DFT results

Within r2SCAN, orthorhombic HfGeTe4 in Cmc21 is found to have an average electronic dielectric constant of 13.30, an average static dielectric constant of 16.4, an average polar phonon energy of 16 meV and a mean energy of the phonon modes ⟨Eph⟩ of 15 meV.
tetragonal Hg2SnSe4 in I-4 was studied in r²SCAN+rVV10 and r²SCAN, where its average electronic dielectric constant equals 9.52.
Within r2SCAN, monoclinic CuSi2P3 in Cc is found to have an average electronic dielectric constant of 12.69.
tetragonal BaTiO3 in P4mm was studied in r2SCAN, where its average electronic dielectric constant equals 5.46. Experimentally, it has an electronic permittivity of 5.8 (square of refractive index).
orthorhombic Sr3Hf2O7 in Ccce was studied in r2SCAN, where its average electronic dielectric constant equals 3.89.
tetragonal Hg2Cd2ZnTe5 in I-4m2 was studied in r²SCAN+rVV10 and r²SCAN, where its average electronic dielectric constant equals 9.97.
monoclinic ordered Hg0.5Zn0.5Te in Cm was studied in r²SCAN+rVV10 and r²SCAN, where its average electronic dielectric constant equals 10.43.
trigonal WMo2Te6 in P3m1 was studied in r²SCAN+rVV10 and r²SCAN, where its average electronic dielectric constant equals 14.11.
orthorhombic Cu2HgSiSe2S2 in Fmm2 was studied in r2SCAN, where its average electronic dielectric constant equals 9.54.
Within r2SCAN, LuAG (Lu3Al5O12) is found to have an average electronic dielectric constant of 3.43.
Within r2SCAN, tetragonal ordered In2.5Ga0.5F4 in I-4 is found to have an average electronic dielectric constant of 4.32.
Within r²SCAN+rVV10 and r²SCAN, 1T-SnSe2 in P-3m1 is found to have an average electronic dielectric constant of 9.21. As measured, it has an electronic permittivity of 10.7 (in the basal plane).
orthorhombic LaTaON2 in Fmmm was studied in r2SCAN, where its average electronic dielectric constant equals 10.07.
β-BaZn2P2 was studied in r2SCAN, where its average electronic dielectric constant equals 10.66.
Within r2SCAN, hexagonal K3LaTe2O9 in P63/mmc is found to have an average electronic dielectric constant of 3.15.
tetragonal Ag2ZnGeTe4 in I-4 was studied in r²SCAN+rVV10 and r²SCAN, where its average electronic dielectric constant equals 11.76.
triclinic AgCu3In4Te8 in P1 was studied in r²SCAN+rVV10 and r²SCAN, where its average electronic dielectric constant equals 11.41.
Within r2SCAN, trigonal RaGaSiH in P3m1 is found to have an average electronic dielectric constant of 13.80, an average static dielectric constant of 19.6, an average polar phonon energy of 42 meV and a mean energy of the phonon modes ⟨Eph⟩ of 46 meV.
Within r2SCAN, trigonal SrInAlF6 in P312 is found to have an average electronic dielectric constant of 2.32.
monoclinic YOF in P21/c was studied in r2SCAN, where its average electronic dielectric constant equals 3.10, its average static dielectric constant equals 9.8, its average polar phonon energy equals 66 meV and its mean energy of the phonon modes ⟨Eph⟩ equals 37 meV.
Within r2SCAN, triclinic PdSi3P2 in P1 is found to have an average electronic dielectric constant of 20.57.
BaCaGeS4 in P21/m was studied in r²SCAN+rVV10 and r²SCAN, where its average electronic dielectric constant equals 4.76.
orthorhombic LaTiO2N in I212121 was studied in r2SCAN, where its average electronic dielectric constant equals 7.71.
Within r²SCAN+rVV10 and r²SCAN, Cu2CrSe4 in P-42m is found to have an average electronic dielectric constant of 9.44.
Within r2SCAN, tetragonal BiGaO3 in P4mm is found to have an average electronic dielectric constant of 5.33.
orthorhombic NH4TiOF3 in Pma2 was studied in r²SCAN+rVV10 and r²SCAN, where its average electronic dielectric constant equals 3.18.
tetragonal SrTiO3 in P4mm was studied in r2SCAN, where its average electronic dielectric constant equals 5.53. In the lab, SrTiO3 (perovskite, Pm-3m) shows an electronic permittivity of 5.2.
monoclinic Cu2CdGeSeS3 in Cm was studied in r2SCAN, where its average electronic dielectric constant equals 8.83.
monoclinic Dy2O3 in C2/m was studied in r2SCAN, where its average electronic dielectric constant equals 4.10, its average static dielectric constant equals 21.6, its average polar phonon energy equals 61 meV and its mean energy of the phonon modes ⟨Eph⟩ equals 37 meV. Measurements on Dy2O3 (Ia-3) find a static permittivity of 12.1 (293 K, at 0.5 to 1.5 MHz). Measurements on Dy2O3 (phase not stated) find an electronic permittivity of 3.42 (optical-region permittivity, evaporated thin film, amorphous or polycrystalline).
trigonal Sr3ZnTa2O9 in P-3m1 was studied in r2SCAN, where its average electronic dielectric constant equals 4.20.
Within r²SCAN+rVV10 and r²SCAN, As2P in Cm is found to have an average electronic dielectric constant of 12.43.
Within r²SCAN+rVV10 and r²SCAN, monoclinic Hg2CdS3 in Cc is found to have an average electronic dielectric constant of 8.57.